{"formula": "Ti2MoTe2S4", "sg": "R-3m", "xc": "r2SCAN+rVV10", "compression modulus [GPa]": 41}
{"formula": "Rh2ReMoTi2C3", "sg": "R3m, rhombohedral", "xc": "r2SCAN", "compression modulus [GPa]": 279}
{"formula": "Rh2AlSn", "sg": "P4/mmm", "xc": "r2SCAN", "compression modulus [GPa]": 185}
{"formula": "Hf8Ga3Ge11BiTe", "sg": "Amm2, orthorhombic", "xc": "r2SCAN", "compression modulus [GPa]": 111}
{"formula": "AlZn2PN4", "sg": "I-4, tetragonal", "xc": "r2SCAN", "compression modulus [GPa]": 204}
{"formula": "Ca9Bi2Te6", "sg": "P21/c", "xc": "r2SCAN+rVV10", "compression modulus [GPa]": 37}
{"formula": "Ta3InCdHgTl2O14", "sg": "P-1, triclinic", "xc": "r2SCAN+rVV10", "compression modulus [GPa]": 169}
{"formula": "HfCd", "sg": "Cmcm", "xc": "PBEsol", "compression modulus [GPa]": 99}
{"formula": "LaBaH2OI", "sg": "P4/nmm, tetragonal", "xc": "r2SCAN+rVV10", "compression modulus [GPa]": 34}
{"formula": "K5H(CN2)2", "sg": "P4/ncc, tetragonal", "xc": "r2SCAN+rVV10", "compression modulus [GPa]": 30}
{"formula": "OsIrSbTeSeS", "sg": "P2_1, monoclinic", "xc": "r2SCAN+rVV10", "compression modulus [GPa]": 157}
{"formula": "CaFe4As2O24S4", "sg": "P-1, triclinic", "xc": "r2SCAN+rVV10", "compression modulus [GPa]": 59}
{"formula": "ReMgB4", "sg": "Pbam, orthorhombic", "xc": "r2SCAN", "compression modulus [GPa]": 226}
{"formula": "Cu23Y6", "sg": "Fm-3m, cubic", "xc": "r2SCAN", "compression modulus [GPa]": 106}
{"formula": "AlTi3", "sg": "I4/mmm, tetragonal", "experiment": "AlTi3 (P63/mmc): bulk modulus = 113 GPa", "xc": "r2SCAN", "compression modulus [GPa]": 110}
{"formula": "Pt3Th", "sg": "Cmcm, orthorhombic", "xc": "r2SCAN", "compression modulus [GPa]": 176}
{"formula": "WSiP3", "sg": "P-3m1, trigonal", "xc": "r2SCAN", "compression modulus [GPa]": 47}
{"formula": "ThTe2", "sg": "P-3m1", "xc": "r2SCAN+rVV10", "compression modulus [GPa]": 21}
{"formula": "Al7Pd16Th6", "sg": "Fm-3m, cubic", "xc": "r2SCAN", "compression modulus [GPa]": 134}
{"formula": "RuSbAs", "sg": "P2_1/c, monoclinic", "xc": "r2SCAN", "compression modulus [GPa]": 141}
{"formula": "Mn8Sb16O33", "sg": "P1, triclinic", "xc": "r2SCAN+U", "compression modulus [GPa]": 51}
{"formula": "PbZrO4", "sg": "Cmmm", "xc": "r2SCAN", "compression modulus [GPa]": 176}
{"formula": "Ni20Mo3B6", "sg": "Fm-3m, cubic", "xc": "r2SCAN", "compression modulus [GPa]": 267}
{"formula": "Ti3W2O12", "sg": "C2/m", "xc": "r2SCAN+U", "compression modulus [GPa]": 186}
{"formula": "Rh2TlO4", "sg": "Fd-3m, cubic", "xc": "r2SCAN", "compression modulus [GPa]": 153}
{"formula": "BeCaO2", "sg": "I-42d, tetragonal", "xc": "r2SCAN", "compression modulus [GPa]": 137}
{"formula": "Ni20Ga3B6", "sg": "Fm-3m", "xc": "r2SCAN", "compression modulus [GPa]": 238}
{"formula": "ZrY2CaNaKSb2TeBr2", "sg": "P4/nmm, tetragonal", "xc": "LDA", "compression modulus [GPa]": 45}
{"formula": "Na2GeTeO6", "sg": "R3, rhombohedral", "xc": "r2SCAN", "compression modulus [GPa]": 94}
{"formula": "ordered Mg0.8Zn0.2O", "sg": "C2/m, monoclinic", "xc": "r2SCAN", "compression modulus [GPa]": 171}
{"formula": "W5Sc2B7", "sg": "Cmcm, orthorhombic", "xc": "r2SCAN", "compression modulus [GPa]": 290}
{"formula": "WSi2", "sg": "C2/m, monoclinic", "experiment": "WSi2 (I4/mmm): bulk modulus = 222 GPa", "xc": "PBEsol", "compression modulus [GPa]": 233}